Q: What does PET-OMat-S (machine-learned potential) give for ordered Hg0.5Cd0.5S0.75Se0.25 (P3m1, No. 156)?
A: The C44 is 14.06 GPa, the Poisson's ratio ν_H in the Hill approximation is 0.351, the isotropic aggregate V_P is 3.406 km/s, the polycrystalline transverse sound velocity is 1.633 km/s and the elastic Debye temperature θ_D is 181.1 K.

Q: What does SevenNet-0 (machine-learned potential) give for ZrGe2O6 (C222, No. 21)?
A: The lowest optical-branch frequency at the BZ center (negative for an imaginary mode) is -89.42 1/cm.

Q: What does revTPSS give for InAgAu2 (Pmm2, No. 25)?
A: The density of states within about 0.2 eV of the Fermi energy is 0.264 states/eV per atom and the average Fermi velocity is 11.36 10⁵ m/s.

Q: What does DFT-PBE give for MnAuCs2Cl6 (P-3m1, No. 164) (P = 6 GPa)?
A: The net magnetic moment μ is 0.40 μ_B/atom.

Task: estimate the PW91 result for SnPbSe2 (P4/mmm, No. 123) (remark: doubtful).
Answer: polycrystalline shear modulus in the Voigt-Reuss-Hill approximation 28.78 GPa, aggregate Young's modulus Y (VRH) 72.33 GPa, C11 85.91 GPa, C12 49.71 GPa, C13 12.58 GPa and C33 124.7 GPa

Task: estimate the GFN1-xTB (tight binding) result for Al2Ga3InP6 (R3, No. 146).
Answer: average volume per atom 22.5 A^3/atom

Q: What does PET-OMAD-S (machine-learned potential) give for ZrSe2 (zirconium(IV) selenide) (Pca21, No. 29) (P = 7.5 GPa)?
A: The average volume per atom is 20.6 A^3/atom.

Task: estimate the DFT-PBE result for Ga6CrLaNd (F-43m, No. 216).
Answer: net magnetic moment μ 0.58 μ_B/atom

Q: What does PBE+U give for MoNi6O12 (R-3, No. 148)?
A: The highest spin moment of any atom is 1.510 μB.

Q: What does DFT (LDA) give for Pd (palladium)?
A: The C44 is 79.15 GPa, the Poisson's ratio ν_H in the Hill approximation is 0.388, the isotropic aggregate V_P is 4.916 km/s, the polycrystalline transverse sound velocity is 2.102 km/s and the elastic Debye temperature θ_D is 292.2 K.
Measurements on it find a C44 of 71.37 GPa (single crystal, 293 K, ultrasonic), a Poisson's ratio of 0.374, a longitudinal speed of sound of 4540 m/s (fcc, 293 K), a transverse speed of sound of 1.958 km/s (298 K, quasi-isotropic) and a Debye temperature of 275 K (from elastic constants, elastic constants extrapolated to 0 K).

Q: What does r²SCAN+rVV10 give for PdHfS4 (P2/m, No. 10)?
A: The bulk modulus is 39 GPa.

Task: estimate the DFT (LDA) result for ReMoTe4 (P-6m2, No. 187).
Answer: density of states within about 0.2 eV of the Fermi energy 0.660 states/eV per atom and spin polarization ratio near the Fermi energy 5.75 %

Q: What does PBE+D3(BJ) give for SnZrSe4 (P-3m1, No. 164) ((0001)-plane biaxial strain: -2%)?
A: The average volume per atom is 24.2 A^3/atom.

Task: estimate the DFT (LDA) result for ordered Si0.5Ge0.5 (Imm2, No. 44).
Answer: formation enthalpy 0.01 eV atom⁻¹

Q: What does DFT-r2SCAN give for AlGaInAs3 (P3m1, No. 156)?
A: The average electron effective mass is 0.04 m_0.

Q: What does MACE-MPA-0 (machine-learned potential) give for HfAl2BaO6 (P21/m, No. 11) (remark: without LO-TO splitting)?
A: The highest phonon wavenumber at q = 0 (without LO–TO splitting) is 883 1/cm.

Task: estimate the DFT-PBE result for VSi (Fm-3m).
Answer: total DOS at the Fermi energy 0.956 states/eV per atom and average Fermi velocity 3.738 10⁵ m/s

Task: estimate the DFT-PBEsol result for CuPt-ordered InAs0.5Sb0.5 ((10-10)-plane biaxial strain: -1%).
Answer: c-axis lattice parameter 21.66 Å, mass density 5.701 g/cm^3, average nearest-neighbor distance 2.674 Å, minimum first-shell distance around In 2.623 Å, largest In–ligand distance in the first coordination shell 2.806 Å and lattice strain perpendicular to the (10-10) planes 0.819 %

Task: estimate the optB88-vdW result for VWHfC3 (P-3m1, No. 164) (P = 15 GPa).
Answer: average volume per atom 10.1 A^3/atom

Task: estimate the DFT-PBEsol result for ordered AlP0.5As0.5 (P3m1, No. 156).
Answer: average volume per atom 21.6 A^3/atom

Task: estimate the DFT-r2SCAN result for PtPd3Ge2Si2 (Pm, No. 6) (-0.5% axial strain in the [100] direction).
Answer: density of states within about 0.2 eV of the Fermi energy 0.241 states/eV per atom

Q: What does PET-MAD-S 1.6 (machine-learned potential) give for AlCuPt2 (P4/mmm, No. 123) ((100)-plane biaxial strain: -1%)?
A: The total energy per atom referenced to zero strain is 2.500 meV per atom and the mean biaxial stress (tension positive) is -2.933 GPa.

Q: What does DFT-PBEsol give for HgGeSeTe (P4/mmm)?
A: The formation enthalpy is -0.08 eV atom⁻¹.

Task: estimate the rigid-ion Morse (force field) result for ordered Sn0.75Ge0.25O2 (C2/m, No. 12) (+3% biaxial strain in (001), no Poisson relaxation).
Answer: total energy per atom referenced to zero strain 31.27 meV per atom and mean biaxial stress (tension positive) 13.83 GPa